Computed values

PBE+D3(BJ) predicts that a nanosheet of SnSTe has a calculated E_gap of 0.00 eV.
mBJ predicts that Ba3NAs in No. 221 has a calculated E_gap of 0.65 eV.
revPBE predicts that La2YH6F3 in R-3m has a calculated E_gap of 2.20 eV.
HSE06@PBE predicts that In2SeS in P3m1 has a calculated E_gap of 1.12 eV.
DFT-PBEsol gives In2Ga4P2SbAs3 in No. 1 a calculated E_gap of 0.22 eV.
DFT-PBEsol predicts that the (110) surface of CsKF2 in No. 123 (slab thickness = 11.4 Å) has a calculated E_gap of 4.53 eV.
HSE06@PBE predicts that Ga2Al3P3As2 in Cm has a calculated E_gap of 2.11 eV.
DFT-HSE06 gives a sheet of CrCl3 a calculated E_gap of 3.88 eV.
DFT-r2SCAN predicts that a nanosheet of γ-indium monoselenide in No. 160 (2-layer-thick film) has a calculated E_gap of 1.49 eV. When InSe (layered, R3m) is measured, the band gap is 1.25 eV (few layers, 300 K, photocurrent spectroscopy).
DFT-PBE gives the (11-20) surface of InBP2 in No. 160 (slab thickness = 3.7 Å) a calculated E_gap of 1.17 eV.
DFT-HSE06 gives In2AlGaO6 in R3 a calculated E_gap of 3.75 eV.
DFT-PBE predicts that Cd3In2GeO8 in No. 8 has a calculated E_gap of 0.41 eV.